{"compound": "BaSCl", "space_group": "Immm, No. 71", "method": "r²SCAN+rVV10", "computed band gap [eV]": 2.58}
{"compound": "strontium yttrium aluminum oxide (Sr6Y2Al4O15)", "space_group": "C2, No. 5", "method": "hybrid DFT (HSE06)", "computed band gap [eV]": 5.73}
{"compound": "Sb2TeS2", "space_group": "R-3m, No. 166", "method": "hybrid DFT (HSE06)", "computed band gap [eV]": 1.19}
{"compound": "BaAu2GeS4", "space_group": "I222, No. 23", "method": "hybrid DFT (HSE06)", "computed band gap [eV]": 1.55}
{"compound": "6H-Ba3SrTa2O9", "method": "hybrid DFT (HSE06)", "computed band gap [eV]": 5.71}
{"compound": "Ta3Pt4", "space_group": "I4/mmm", "method": "DFT (r2SCAN)", "computed band gap [eV]": 0.00}
{"compound": "lead bismuth selenide (Pb3Bi2Se6)", "space_group": "R-3m, No. 166", "method": "hybrid DFT (HSE06)", "computed band gap [eV]": 0.77}
{"compound": "xenotime TbPO4", "method": "DFT (r2SCAN)", "remark": "4f levels left out", "computed band gap [eV]": 6.68}
{"compound": "Ba2(CN2)F2", "space_group": "P-3m1, No. 164", "method": "hybrid DFT (HSE06)", "computed band gap [eV]": 4.70}
{"compound": "gallium vanadium oxide (Ga2VO4)", "space_group": "Imma, No. 74", "method": "r²SCAN+U+rVV10", "computed band gap [eV]": 0.00}
{"compound": "palladium zinc arsenide (Pd5ZnAs)", "space_group": "P4/mmm, No. 123", "method": "DFT (r2SCAN)", "computed band gap [eV]": 0.00}
{"compound": "Mg3Ge9B36C", "space_group": "R3m, No. 160", "method": "HSEsol", "computed band gap [eV]": 1.67}
{"compound": "LiBa3Zr5Ta3O21", "space_group": "Cmc21", "method": "DFT (r2SCAN)", "computed band gap [eV]": 3.71}
{"compound": "Sr2CaTeO6", "space_group": "P21/c, No. 14", "lab value": "band gap 3.75 eV (monoclinic double perovskite, ceramic, UV-vis diffuse reflectance)", "method": "r²SCANh", "computed band gap [eV]": 5.36}
{"compound": "barium aluminum oxide (Ba3Al2O6)", "space_group": "P21/c, No. 14", "system": "no spin", "method": "DFT (r2SCAN)", "computed band gap [eV]": 3.72}
{"compound": "rubidium tin antimonide (RbSn2Sb2)", "space_group": "C2/m, No. 12", "method": "r²SCAN+rVV10", "computed band gap [eV]": 0.00}